Calculated properties

monoclinic NbFe3Al2 (space group #12) by DFT (r2SCAN) => average volume of niobium atoms by Bader partitioning 14.0 Å3, average volume of iron atoms by Bader partitioning 16.4 Å3, average volume of aluminum atoms by Bader partitioning 8.1 Å3
YPu2F8 (space group C2/m) by hybrid DFT (HSE06) => calculated Eg 0.00 eV
cubic RhPdCuZn (space group #216) by DFT (r2SCAN) => atomic volume 13.3 Å3/atom
BaTiTe3 (space group C2221) by r²SCAN+rVV10 => spectral reflectance R(λ) at 450 nm 33 %, spectral reflectance R(λ) at 550 nm 34 %, spectral reflectance R(λ) at 633 nm 35 %, spectral reflectance R(λ) at 650 nm 35 %
FeNbTe2 (space group P21/c) by r²SCAN+rVV10 => interband part of Im ε(ω) at a photon energy of 0.5 eV 19, interband part of Im ε(ω) at a photon energy of 0.75 eV 20, interband part of Im ε(ω) at a photon energy of 1 eV 14, interband part of Im ε(ω) at a photon energy of 1.25 eV 13, interband part of Im ε(ω) at a photon energy of 1.5 eV 14, interband part of Im ε(ω) at a photon energy of 2 eV 13
CrF3 (space group R-3c) by r²SCAN+U => conduction-band density-of-states effective mass 11 mₑ, 300 K effective density of conduction-band states NC 8.8e+20 cm⁻³, gap to the next-higher conduction band in the same spin channel 0.00 eV, effective mass (holes) 14 mₑ, effective hole mass for density of states calculations 29 mₑ, effective DOS Nv (T = 300 K) 3.9e+21 cm⁻³
tetragonal Pd2TaIn (space group #123) by DFT (r2SCAN) => average QTAIM charge of Pd -0.78 e, average QTAIM charge of Ta 1.07 e, average QTAIM charge of In 0.48 e
monoclinic CaMg3In2 (space group #12) by DFT (r2SCAN) => average QTAIM charge of Ca 1.35 e, average QTAIM charge of Mg 1.17 e, average QTAIM charge of In -2.42 e
orthorhombic MnPtCr2O8 (space group #65) by r²SCAN+U => Mn-projected spin moment magnitude from a calculation with spin-orbit coupling 2.44 μ_B, Pt-projected spin moment magnitude from a calculation with spin-orbit coupling 0.15 μ_B, Cr-projected spin moment magnitude from a calculation with spin-orbit coupling 1.99 μ_B, O-projected spin moment magnitude from a calculation with spin-orbit coupling 0.10 μ_B, net μ_spin (SOC) 1.03 μB per formula unit
tetragonal MgHfCuIn (space group #99) by DFT (r2SCAN) => interband part of Im ε(ω) at a photon energy of 0.5 eV 55, interband part of Im ε(ω) at a photon energy of 0.75 eV 55, interband part of Im ε(ω) at a photon energy of 1 eV 37, interband part of Im ε(ω) at a photon energy of 1.25 eV 25, interband part of Im ε(ω) at a photon energy of 1.5 eV 18, interband part of Im ε(ω) at a photon energy of 2 eV 21
CrFe3Ir4 (space group I4/mmm) by DFT (r2SCAN) => Cr-projected spin moment magnitude from a calculation with spin-orbit coupling 2.51 μ_B, Fe-projected spin moment magnitude from a calculation with spin-orbit coupling 3.12 μ_B, Ir-projected spin moment magnitude from a calculation with spin-orbit coupling 0.19 μ_B, net μ_spin (SOC) 1.13 μB per formula unit
K3Ag2Zr4F23 (space group P21/c) by DFT (r2SCAN) => atomic volume 13.9 Å3/atom; vs experimental value: volume 13.86 Å³/atom (diffraction)
rhombohedral BaIrF6 (space group #166) by DFT (r2SCAN) => dNN(Ir–F) 1.94 angstrom, dNN(Ba–F) 2.80 angstrom
orthorhombic KYCdSe3 (space group #63) by hybrid DFT (HSE06) => calculated Eg 3.00 eV
spinel Dy2CdS4 by r²SCAN+rVV10 => average volume of dysprosium atoms by Bader partitioning 15.4 Å3, average volume of cadmium atoms by Bader partitioning 21.1 Å3, average volume of sulfur atoms by Bader partitioning 30.8 Å3
tetragonal BeGaAlSe4 (space group #82) by DFT (r2SCAN) => heat of formation -0.89 eV per atom